First-principles data

Sc4SnTe4 [C2/m, no. 12] / HSE06 hybrid DFT / calculated band gap: 0.00 eV
Sr7PdRh8Te8O48 [C2, no. 5] / HSE06 hybrid DFT / calculated band gap: 1.88 eV
Pt5ZnGa2 [Cmmm, no. 65] / r2SCAN meta-GGA / calculated band gap: 0.00 eV
Ga2AlN3 [Cmc21, no. 36] / G0W0 with spin-orbit coupling / calculated band gap: 4.46 eV; vs measured: Ga2AlN3 (alloy, P63mc): band gap 4.09 eV (film, photoluminescence peak)
Rb2C2O4 [Pbam] / HSE06 hybrid DFT / calculated band gap: 4.69 eV
SrCaYBiO6 [P-1] / HSE06 hybrid DFT / calculated band gap: 3.82 eV
barium metavanadate [C222, no. 21] / r2SCAN meta-GGA / calculated band gap: 3.14 eV
ordered PbHf0.125Zr0.5Ti0.375O3 [I4mm, no. 107] / r2SCANh / calculated band gap: 3.40 eV
Na2P2S6 [P21/m] / HSE06 hybrid DFT / calculated band gap: 3.16 eV
BaIn2O4 [P21/c, no. 14] / HSE06 hybrid DFT / calculated band gap: 2.71 eV; vs measured: band gap 2.8 eV (monoclinic, powder, diffuse reflectance)
La2MgCrO6 [P-1] / HSE06 hybrid DFT / calculated band gap: 2.45 eV
Cs6OCl4 [R-3c] / HSE06 hybrid DFT / calculated band gap: 3.36 eV
RhSn2 [Cmce, no. 64] / r2SCAN+rVV10 / calculated band gap: 0.00 eV; vs measured: RhSn2 (C16, I4/mcm): band gap 0 eV (a metal, no gap)
Ca9Pb3O2 [P-3m1] / HSE06 hybrid DFT / calculated band gap: 0.63 eV
HgIn4P4S [R3m] / HSE06 hybrid DFT / calculated band gap: 1.12 eV
AgZnGaTe3 [I-42d] / DD-RSH-CAM with spin-orbit coupling / calculated band gap: 1.47 eV
Al16Sb15AsO48 [R3, no. 146] / HSE06 hybrid DFT / calculated band gap: 3.89 eV
Lu6WO12 [R-3, no. 148] / DD-r2SCANH with spin-orbit coupling / calculated band gap: 5.01 eV
LuPdAl [Imma, no. 74] / r2SCAN meta-GGA / calculated band gap: 0.00 eV
lithiophilite (lithium manganese phosphate) / r2SCAN+U / calculated band gap: 4.30 eV
AgZn2InS4 [I-42m, no. 121] / HSE06 hybrid DFT / calculated band gap: 2.18 eV; vs measured: Ag0.5In0.5ZnS2 (alloy): optical gap 1.95 eV (solid solution of ZnS and AgInS2)
MoSeS [P-3m1] / HSE06 hybrid DFT / calculated band gap: 1.31 eV; vs measured: MoSeS (Janus 1H monolayer, P3m1): optical gap 1.75 eV (monolayer, 77 K, photoluminescence)
Pb5Cu2(CO3)(SO4)3(OH)6 [Pmn21] / HSE06 hybrid DFT / calculated band gap: 4.31 eV
NbOs [Pm-3m, no. 221] / r2SCAN meta-GGA / calculated band gap: 0.00 eV; vs measured: NbOs (phase not stated): band gap 0 eV (a metal, no gap)
YMoN2 [P63/mmc, no. 194] / HSE06 hybrid DFT / calculated band gap: 0.00 eV
Li6Nb2O7 [P-1, no. 2] / HSE06 hybrid DFT / calculated band gap: 1.29 eV
Hf7WO16 [Fm-3m, no. 225] / r2SCAN0 / calculated band gap: 4.34 eV
K2AuI [P21/m, no. 11] / HSE06 hybrid DFT / calculated band gap: 1.46 eV
RuCd3In8Sn4As16 [I-4m2, no. 119] / HSE06 hybrid DFT / calculated band gap: 0.00 eV
AgPtO2 [P2/m, no. 10] / DD-r2SCANH with spin-orbit coupling / calculated band gap: 1.48 eV
huanzalaite (magnesium tungstate) / HSE06 hybrid DFT / calculated band gap: 4.87 eV; vs measured: optical gap 4.17 eV (at an unstated temperature, by ultraviolet–visible spectroscopy, on a sample made by solid-state reaction)
Tl2(IO3)3 [P-1, no. 2] / r2SCAN meta-GGA / calculated band gap: 2.27 eV